Calculated properties

According to r2SCAN+U, Li12Fe4TaO3(HPO4)3(PO4)4(OH) (space group P1) (remark: the magnetic order is undecided) has a largest atomic moment of 3.46 μB, a magnetisation of 0.00 T and a lead of parallel spins over the best other order of -1 meV per magnetic atom.
According to r2SCAN+rVV10, Cu3Nb2O8 (space group P-1) has a largest atomic moment of 0.67 μB, a magnetisation of 0.00 T and a lead of parallel spins over the best other order of -11 meV per magnetic atom. In experiments on Cu3Nb2O8 (P-1), the ordered moment is 0.89 μB (triclinic, polar helicoidal magnetic phase, powder, for Cu, 1.6 K).
At the DFT-r2SCAN level, Sr3FeRhO6 (space group R-3c) (remark: the magnetic order is undecided) shows a largest atomic moment of 3.86 μB, a magnetisation of 0.40 T and a lead of parallel spins over the best other order of 0.0 meV per magnetic atom.
According to B3LYP, Cu8Al7NbO16 (space group R-3m) has a largest atomic moment of 0.91 μB, a magnetisation of 0.00 T and a lead of parallel spins over the best other order of -24 meV per magnetic atom.
At the r2SCAN+U level, Ca8AlCr7F40 (space group P-1) (remark: the magnetic order is undecided) shows a largest atomic moment of 2.38 μB, a magnetisation of 0.04 T and a lead of parallel spins over the best other order of -2 meV per magnetic atom.
According to HSEsol, NiIn15Te8S16 (space group Cm) (remark: the magnetic order is undecided) has a largest atomic moment of 1.54 μB, a magnetisation of 0.00 T and a lead of parallel spins over the best other order of -1 meV per magnetic atom.
According to DFT-r2SCAN, MgCoNi (space group Imma) has a largest atomic moment of 1.86 μB, a magnetisation of 0.62 T, a size of the spin polarisation at Fermi level of 39 % and a lead of parallel spins over the best other order of 25 meV per magnetic atom.
According to r2SCAN+U+rVV10, Cs3Mn2Cl8 (space group R-3m) (remark: the magnetic order is undecided) has a largest atomic moment of 4.08 μB, a magnetisation of 0.25 T, a size of the spin polarisation at Fermi level of 100 % and a lead of parallel spins over the best other order of 0.0 meV per magnetic atom.